We ran LAK on BeHgS2 (R3m, no. 160) and found that its minimum optical phonon frequency ω_min at the Γ point (imaginary modes negative) is 52.90 1/cm.
When c-boron nitride (16 GPa) is calculated with PET-MAD-S 1.6 (machine-learned potential), the mean phonon thermal conductivity κ_ph at a temperature of 300 K is 1042 W/m-K and the κ_l,avg (300 K, no isotope scattering) is 2008 W/m-K. In experiments on BN (cubic, F-43m) at ambient pressure, the thermal conductivity is 740 W/(m K) (296 K).
When zinc-blende ZnO is calculated with PET-OMAD-S (machine-learned potential), the Poisson's ratio (Voigt–Reuss–Hill average) is 0.376, the aggregate compressional wave velocity V_P is 5.827 km s⁻¹, the polycrystalline transverse sound velocity is 2.597 km s⁻¹ and the Debye temperature from elastic constants is 383.3 K. When ZnO (P63mc) is measured, the Poisson's ratio is 0.358 (single crystal) and the longitudinal speed of sound is 5.96 km/s (Voigt-Reuss-Hill average of measured elastic constants). When ZnO (wurtzite, P63mc) is measured, the Debye temperature is 416 K (extrapolated to 0 K). When ZnO (zincite, P63mc) is measured, the transverse speed of sound is 2.95 km/s.
When 3C-carborundum (uniaxial [001] strain of -1%) is calculated with TPSS, the m_h* (harmonic average over directions) is 0.505 mₑ. As measured, unstrained SiC (3C, F-43m) has a hole mass of 0.45 m_e.